Computed values

MgPd2Sn2 [P-3m1], (11-20) surface
functional: DFT-r2SCAN
surface energy per unit area: 0.8 J/m2

HoFe₂Si₂ [I4/mmm, #139]
functional: Meep, on r2SCAN
365 nm extinction ratio as a wire-grid polarizer: 27.0 dB
transmission of the wire grid at 365 nm: 65 %

(101̄4) FeIn(BO₃)₂ surface [R3̄, #148]
functional: r2SCAN+U
surface energy per unit area: 0.9 J/m2

chalcopyrite CuGaTe₂
functional: Boltzmann equation in r2SCAN+rVV10
wave-like tunneling fraction of the lattice thermal conductivity at room temperature from the Boltzmann transport equation with r2SCAN: 1.00 %
lattice thermal conductivity anisotropy ratio κ_max/κ_min at room temperature (BTE, r2SCAN): 1.00
κ_lat along the lowest-conductivity axis (T = 300 K, BTE, r²SCAN): 13.14 W/(m·K)
⟨Γ/ω⟩ (phonon BTE, r2SCAN, 300 K): 1.00 %
directionally averaged lattice thermal conductivity κL at room temperature from the r2SCAN phonon BTE: 13.15 W/(m·K)
observed: thermal conductivity = 5.5 W/(m K) (polycrystal, 97% dense, 300 K, absolute steady-state method)

CrB-type TaB
functional: DFT-r2SCAN
transport spin polarisation Pt (negative for minority spin): 0.00 %
ωp,min over all directions: 4.40 eV
free-carrier plasma frequency along the direction where it is highest: 5.48 eV
ρ × λ: 14.6 10⁻¹⁶ Ω m²
minimum ρλ over the transport axes: 12.9 10⁻¹⁶ Ω m²
ρ0λ along the worst transport axis: 19.3 10⁻¹⁶ Ω m²

TlSn2Se3 [Immm], (010) surface
functional: r2SCAN+rVV10
surface energy per unit area: 0.3 J/m2

NiAs-type MnAs
functional: DFT-r2SCAN
ρ: 6.21 g/cm^3
formation energy ΔEcp relative to the most competing phases: -66 meV/atom
E_coh: 3.49 eV/atom
DOS at EF: 0.40 per eV per atom
observed: density = 6.3 g/cm³

MgZn₃Te₄ [I4̄2m, #121]
functional: DFT-r2SCAN
formation energy from the elements: -0.7 eV/atom

Sb₄AsTe₇ [P3̄m1, #164]
functional: optB86b-vdW
ρ: 6.42 g/cm^3
formation energy ΔEcp relative to the most competing phases: 36 meV/atom
DOS at EF: 0.48 per eV per atom

pyrite-type CdS₂ [Pa3̄, #205]
functional: DFT-r2SCAN
high-frequency dielectric constant ε∞ (r2SCAN): 6.67

wurtzite MgTe [P63mc]
functional: r2SCAN+rVV10
ρ: 3.77 g/cm^3
formation energy ΔEcp relative to the most competing phases: -493 meV/atom
E_coh: 3.19 eV/atom
observed: density = 3.86 g/cm³ (wurtzite, calculated density); MgTe (phase not stated): cohesive energy = 132 kcal/mol (four-coordinate structure)

HfTiN2 [R-3m]
functional: DFT-r2SCAN
G: 179 GPa
elastic modulus (E): 441 GPa

Ti3SnC2 MAX phase [P63/mmc], (10-12) surface
functional: DFT-r2SCAN
surface energy per unit area: 2.0 J/m2

(110) Rb₂LiTbCl₆ surface [Fm3̄m, #225]
functional: DFT-r2SCAN
surface energy per unit area: 0.2 J/m2

Sr2YOsO6 [P21/c]
functional: DFT-r2SCAN
ρ: 6.63 g/cm^3
formation energy ΔEcp relative to the most competing phases: -56 meV/atom
E_coh: 6.04 eV/atom

ScTi₄Se₈ [C2, #5]
functional: DFT-r2SCAN
volume per atom: 22 Å3/atom

(100) Na₂Au₂Sn surface [C2/c, #15]
functional: DFT-r2SCAN
surface energy per unit area: 0.5 J/m2

InAsTe₃ [P2₁/m, #11]
functional: HSE06+D3
remark: without scattering by electrons, k-mesh untested
κph(300 K) along a from HSE06 Boltzmann transport calculations: 1.61 W/(m·K)
lattice contribution to the thermal conductivity along b at room temperature (Boltzmann transport, HSE06 hybrid functional): 2.08 W/(m·K)
phonon thermal conductivity along c at room temperature from Boltzmann transport calculations with the HSE06 hybrid functional: 0.79 W/(m·K)
largest principal value of the lattice thermal conductivity tensor at room temperature (HSE06, phonon BTE): 2.08 W/(m·K)
average lattice thermal conductivity without isotope scattering at room temperature from the Boltzmann transport equation using HSE06: 1.50 W/(m·K)

ZrTa₂N [P4/nmm, #129]
functional: r2SCAN+rVV10
magnetization M: 0.0 μB/atom

BaPd₂Ga [Pmmn, #59]
functional: anisotropic Eliashberg theory in r2SCAN
r2SCAN superconducting critical temperature from the anisotropic Eliashberg equations: 0.0 K

In₂Ga₄O₉ [P3̄c1, #165]
functional: HSE06, on the structure from r2SCAN
ε∞ (HSE06): 3.99

MnPd4 [Cmmm], (100) surface
functional: DFT-r2SCAN
E_vac − EF: 4.7 eV

Cu₂MgGeTe₄ [I4̄2m, #121]
functional: DFT-r2SCAN
remark: without LO-TO splitting
highest phonon wavenumber at q = 0 (without LO–TO splitting): 262 1/cm

CdSe [P3221]
functional: DFT-r2SCAN
formation energy from the elements: -0.7 eV/atom
observed: CdSe (P63mc): formation enthalpy = -140 kJ/mol (298 K, thermochemical tables)